Crystal; Symmetry; Case; Theory; Remark; Result; experiment
PdIrTa6; I4/mmm; -; PET-OMat-S (machine-learned potential); -; "elastic constant C44 72.70 GPa; Poisson's ratio (Hill average) 0.374; longitudinal speed of sound in a polycrystal 4.124 km/s; transverse speed of sound in a polycrystal 1.851 km/s; elastic Debye temperature 240.0 K"; -
CaInO2I; C2/m; -; DFT-HSE06; -; "density 5.015 g/cm³; mean distance to the nearest neighbour 2.379 Å; lattice constant a 11.30 Å; lattice constant b 4.044 Å; lattice constant c 9.307 Å; β of the conventional cell 102.1 °"; -
Cd4MgSe5; R3m; -; DFT-PBEsol; without LO-TO splitting; top optical phonon 294 cm-1; -
Zr5Si; Cmmm; -; DFT-HSE06; -; volume 20.9 Å³/atom; -
NiAu2Zn3; P4/mmm; -; BEEF-vdW; -; density of states within about 0.2 eV of the Fermi level 0.362 states/eV per atom; -
AlGaBeSe4; I-4; +1.6% biaxial strain in the (001) plane, other dimensions held; DFT-HSE06; -; "mean distance to the nearest neighbour 2.307 Å; shortest distance from Al to its first shell of neighbours 2.421 Å; longest distance from Al to its first shell of neighbours 2.421 Å"; -
Zn2CdMgS4; P-42m; -; DFT-HSE06; -; computed band gap 3.15 eV; -
GaInLi2Ag4; P4/mmm; -; DFT-PBEsol; -; "density of states within about 0.2 eV of the Fermi level 0.278 states/eV per atom; shear modulus (Hill average) 28.38 GPa; Young's modulus (Hill average) 76.04 GPa; Poisson's ratio (Hill average) 0.340; longitudinal speed of sound in a polycrystal 3.809 km/s; transverse speed of sound in a polycrystal 1.877 km/s"; -
CdSrF4; I41/a; on the lattice of SrZnF4; DFT-PBEsol; without LO-TO splitting; top optical phonon 390 cm-1; -
zinc-blende SiGe; F-43m; at 3 GPa; PBE0-1/3; -; computed band gap 2.17 eV; Si0.5Ge0.5 (alloy, amorphous): optical gap = 1.43 eV (film, hydrogenated a-Si,Ge:H, about 50 at.% Ge, magnetron sputtered, Tauc plot)
Ru2TiHf; Fm-3m; +2.4% biaxial strain in the (001) plane, other dimensions held; mBEEF; -; "density of states within about 0.2 eV of the Fermi level 0.200 states/eV per atom; energy relative to the unstrained cell 25.74 meV/atom; mean in-plane stress, positive in tension 11.67 GPa"; -
TiHf3CN3; Pm-3m; -; DFT (LDA); -; bulk modulus 296 GPa; -
TlLi3; Fm-3m; +0.5% biaxial strain in the (111) plane; MS1; -; computed band gap 0.00 eV; -
IrKCs2H6; Fm-3m; -; DFT (LDA); -; volume 15.9 Å³/atom; -
Al4SnSiSe2; I-4; -; DFT-r2SCAN; -; "hole mass (harmonic mean over directions) 0.493 m_e; highest zone-centre vibration of the computed cell 432.5 cm⁻¹; energy of mixing from Al2SiSe and Al2SnSe in the I-42d structure 11.78 meV/atom"; -
InScN2; R-3m; -0.75% biaxial strain in the (0001) plane; DFT-HSE06; -; computed band gap 2.11 eV; -
WNbVC3; I4mm; -; DFT-HSE06; -; computed band gap 0.00 eV; -
TaWNb2S8; P3m1; -; rVV10; -; energy of formation -1.08 eV/atom; -
CdLiSeI; R3m; -; DFT-PBEsol; without LO-TO splitting; top optical phonon 360 cm-1; -
ZrTiS3Se; Pm; -; rVV10; -; highest zone-centre vibration of the computed cell 325.3 cm⁻¹; -
Cu2Pt4Sc2B; I4/mmm; -; DFT-HSE06; -; computed band gap 0.00 eV; -
Ga2BAlN3P; Pm; -; DFT-r2SCAN; without LO-TO splitting; top optical phonon 843 cm-1; -
diamond (C); -; -1.5% uniaxial strain along [110]; GFN1-xTB (tight binding); -; volume 5.5 Å³/atom; unstrained C (Fd-3m): volume = 5.67 Å³/atom (diffraction)
SnCoCl5F; P1; at 0.5 GPa; DFT-PBEsol; -; volume 20.5 Å³/atom; -
ScYN2; P3m1; -; TM; doubtful: it includes the strain energy of another functional's geometry; energy of formation -1.88 eV/atom; -
Cd2SnPbPSb3; P1; -; DFT-PBEsol; -; lowest optical phonon at the zone centre (negative if imaginary) 31.10 cm⁻¹; -
LuZr3N4; Pm-3m; -; DFT-PBEsol; without LO-TO splitting; top optical phonon 518 cm-1; -
GaHgCl; P3m1; -; r²SCAN+rVV10; -; mean electron mass 0.29 m_e; -
Zr2Hf3Sc; P-62m; -; MACE-MPA-0 (machine-learned potential); -; "elastic constant C44 49.99 GPa; Poisson's ratio (Hill average) 0.281; longitudinal speed of sound in a polycrystal 4.247 km/s; transverse speed of sound in a polycrystal 2.345 km/s; elastic Debye temperature 274.6 K"; -
AlTaB4; P6/mmm; -; rVV10; -; computed band gap 0.00 eV; -
GaHg3Ba2; Pmm2; -; DFT-r2SCAN; -; volume 31.2 Å³/atom; -
Rh5Mg; R32; -1.2% biaxial strain in the (0001) plane; DFT-r2SCAN; -; "lattice constant a 4.670 Å; lattice constant c 13.17 Å; density 10.79 g/cm³; mean distance to the nearest neighbour 2.657 Å; shortest distance from Mg to its first shell of neighbours 2.693 Å; longest distance from Mg to its first shell of neighbours 2.697 Å"; -